DFT results

- AlTaO4 (I-4m2, no. 119), constrained to the ScTaO4 lattice: MACE-MPA-0 (machine-learned potential) lowest optical phonon at the zone centre (negative if imaginary) 103.1 cm⁻¹
- Pb4Al2TaNbO12 (I4/mmm, no. 139): DFT-PBE bulk modulus 172 GPa
- AgIn (P4/mmm, no. 123): DFT-PBE lowest optical phonon at the zone centre (negative if imaginary) 78.05 cm⁻¹
- Y3InN4 (Pm-3m, no. 221): PET-MAD-S 1.6 (machine-learned potential) bulk modulus 158 GPa
- ZrSnTe4 (P-3m1, no. 164): rVV10 density of states within about 0.2 eV of the Fermi level 0.404 states/eV per atom
- Nb: GFN1-xTB (tight binding) longitudinal speed of sound in a polycrystal 4.269 km/s, transverse speed of sound in a polycrystal 2.090 km/s, elastic Debye temperature 261.5 K [measured: longitudinal speed of sound 5068 m/s (293 K), transverse speed of sound 2.09 km/s, Debye temperature 277 K (calorimetric, low-temperature specific heat)]
- AlMo (Cmmm, no. 65): DFT-r2SCAN formation energy -0.16 eV per atom
- WVS2Te2 (P3m1): HSE03 net magnetic moment 0.17 μB per atom
- tetragonal SrSnO3 (I4/mcm): WC theoretical band gap 1.46 eV [measured: SrSnO3 (Pnma): band gap 4.16 eV]
- Mg3MnSi2O8 (P2_1/c, no. 14): PBE+U largest spin moment on one atom 4.620 μB
- LaTaO4 (I-4m2), +0.5% uniaxial strain along [110]: DFT-PBEsol volume 16.0 Å³ per atom [measured: unstrained LaTaO4 (Cmc21): volume 13.63 Å³/atom (diffraction)]
- TaNbHf3Mn (R3m, no. 160): MACE-MPA-0 (machine-learned potential) volume 19.1 Å³ per atom